formula  symmetry  case  measured  functional  remark  result
NbVN2  P-6m2  Sn substituting for Nb (site 2 of 2), 1 in 12  -  hybrid DFT (HSE06)  -  substitution energy E<sub>sub</sub> 6.2 eV
ScY<sub>4</sub>Sb<sub>5</sub>  I4/m  -  -  SevenNet-l3i5 (machine-learned potential)  -  volume 29 Å^3/atom
Ga<sub>4</sub>GeSiO<sub>10</sub>  P-1  neutral gallium vacancy (site 1 of 2), 32-atom simulation cell  -  DFT (r2SCAN)  doubtful: the cell, or its vacuum, may be too small for this result  avg. 1NN radial relaxation around the defect (+ outward, − inward) 0.095 Å; maximum displacement of a host atom from its unrelaxed position 0.239 Å
Ti<sub>6</sub>Rb<sub>2</sub>O<sub>13</sub>  C2/m  neutral titanium vacancy (site 1 of 3), 42-atom simulation cell  -  HISS  -  calculated width of the largest electronic gap close to E<sub>F</sub> 3.877 eV; calculated occupied-unoccupied gap 3.877 eV; total magnetic moment per cell 2 μ_B; maximum local spin moment 0.684 μ_B
ZnLi<sub>3</sub>Ir<sub>2</sub>Mg<sub>2</sub>  C222  -  -  DFT (LDA)  -  mean density of states in a window of roughly ±0.4 eV centred on E<sub>F</sub> 0.379 states/eV per atom
Hf<sub>5</sub>Si<sub>4</sub>  P4<sub>1</sub>2<sub>1</sub>2  -  -  hybrid DFT (HSE06)  doubtful: it includes the strain energy of another functional's geometry  formation enthalpy -0.9 eV/atom
GaAlAsSb  Pmm2  (010) surface, 18.8 Å film  -  DFT (PBEsol)  -  IP 4.7 eV
V3Te  Pm-3n  -  -  hybrid DFT (HSE06)  -  volume 14 Å^3/atom
PdPt<sub>3</sub>Hf<sub>2</sub>  P4mm  -  -  DFT (PBEsol)  -  elastic constant C<sub>33</sub> 318.3 GPa; elastic constant C<sub>44</sub> 73.74 GPa; ν<sub>VRH</sub> 0.396
Sn<sub>3</sub>HfZn<sub>4</sub>O<sub>12</sub>  P-1  -  -  LAK  doubtful: it includes the strain energy of another functional's geometry  mixing energy relative to ZnHfO<sub>3</sub> and ZnSnO<sub>3</sub> in the Pnma structure -0.278 meV/atom
hexagonal ZrO  P-62m  phosphorus-on-oxygen substitution, site fraction 1/18  -  hybrid DFT (HSE06)  -  mean density of states in a window of roughly ±0.4 eV centred on E<sub>F</sub> 0.073 states/eV per atom
Mo<sub>3</sub>TiTe<sub>8</sub>  Cm  iodine-on-tellurium substitution (site 1 of 4), site fraction 1/16  -  PET-MAD-S 1.6 (machine-learned potential)  doubtful: it includes the strain energy of another functional's geometry  substitution energy E<sub>sub</sub> -0.3 eV
NiTeS  P3m1  2D form, 1 monolayer  -  rVV10  -  mean density of states in a window of roughly ±0.2 eV centred on E<sub>F</sub> 0.680 states/eV per atom
Sc<sub>5</sub>GeS<sub>5</sub>  C2/m  (100) surface plane, 11.0 Å thick film  -  DFT (LDA)  doubtful: it includes the strain energy of another functional's geometry  surface energy per unit area 1.8 J/m2
TiO<sub>2</sub>  Pnma  (001) surface plane, 18.1 Å thick film  bulk TiO2 (anatase, I41/amd): smallest direct gap 3.98 eV (experiment quoted from earlier work)  HSEsol  -  calculated E<sub>g</sub> (direct) 4.257 eV
Ti<sub>4</sub>SiC<sub>2</sub>S  P-6m2  neutral silicon vacancy, vs. pure elements, 32 atoms/cell  -  optB88-vdW  doubtful: it includes the strain energy of another functional's geometry  defect formation energy 1.9 eV
Sc2ZrZn  -  (110) film, about 9 Å thick (on the ordered crystal's own axes), with Y for the outermost Sc  -  DFT (PBEsol)  -  ⟨d<sub>NN</sub>⟩ 2.865 Å; thickness d from the bottommost to the topmost atom 7.398 Å; nearest-neighbor distance between a substituted site and the rest of the film 2.940 Å
HgGaSbTe  R3m  (11-20) surface, 4.4 Å film  -  DFT (r2SCAN)  -  IP 5.3 eV
Sn<sub>2</sub>Ru  I4/mcm  iridium-on-ruthenium substitution, site fraction 1/8  -  DFT (PBEsol)  -  mean density of states in a window of roughly ±0.4 eV centred on E<sub>F</sub> 0.622 states/eV per atom
Ru<sub>4</sub>WTi<sub>5</sub>  P4/mmm  -  -  optB88-vdW  doubtful: it includes the strain energy of another functional's geometry  formation enthalpy -0.6 eV/atom
RuNb<sub>3</sub>  -  (010)-oriented film, roughly 9 Å in thickness, corresponding to a {110} face of the cubic parent  -  SG4  -  mean density of states in a window of roughly ±0.2 eV centred on E<sub>F</sub> 0.852 states/eV per atom
BiNa<sub>2</sub>Rb  Pmmn  (100) surface plane, 10.9 Å thick film  -  hybrid DFT (HSE06)  -  surface energy per unit area 0.3 J/m2
AlAg<sub>3</sub>  C2/c  (001) surface plane, 7.0 Å thick film  -  DFT (r2SCAN)  doubtful  mean density of states in a window of roughly ±0.2 eV centred on E<sub>F</sub> 0.415 states/eV per atom
Ta2NbB6  P-31m  -  -  WC  -  mean density of states in a window of roughly ±0.4 eV centred on E<sub>F</sub> 0.323 states/eV per atom